With r²SCAN, we obtain for the (10-1) face of La2O6PdZn (P21/c) a surface energy of 1.45 J/m2.
When HfV2O7 (Pa-3) is measured, the Young's modulus is 73 GPa (film, nanoindentation). With r2SCAN+U, we obtain for HfV2O7 (hafnium vanadate) (Pa-3) a shear modulus of 34 GPa and a Young's modulus of 89 GPa.
With r2SCAN+rVV10, we obtain for Ag3As2K2Rb (R-3m) a shear modulus of 15 GPa and a Young's modulus of 38 GPa.
Calculations on CeLi2N2 (P-3m1) with r²SCAN yield a theoretical band gap of 1.44 eV.
With r²SCAN, we obtain for GaCrO3 (C2/m) a bulk modulus of 183 GPa.
With a photodiode's simulation (drift-diffusion from r2SCAN+rVV10 and HSE06, with an input set by hand), we obtain for GeO2 (germanium(IV) oxide) (Pa-3) (wavelength: 248, thickness: 2000, diameter: 50, bias: 3, gap: HSE06, bands: semilocal, electron mobility: 190) (remark: with an input set by hand) a photodiode bandwidth of 8.59 GHz, a quantum efficiency at 248 nm of 100 %, a bandwidth-efficiency product of 8.59 GHz and a saturation current density of 789.1 A/cm².
With r2SCAN+U, we obtain for CuMgO7V2 (P2/c) a bulk modulus of 80 GPa.
With r²SCAN, we obtain for CdCu2GeS2Te2 (Pmn21) a density of 5.49 g/cm³, an energy above competing phases of 47 meV/atom and a cohesive energy of 3.23 eV/atom.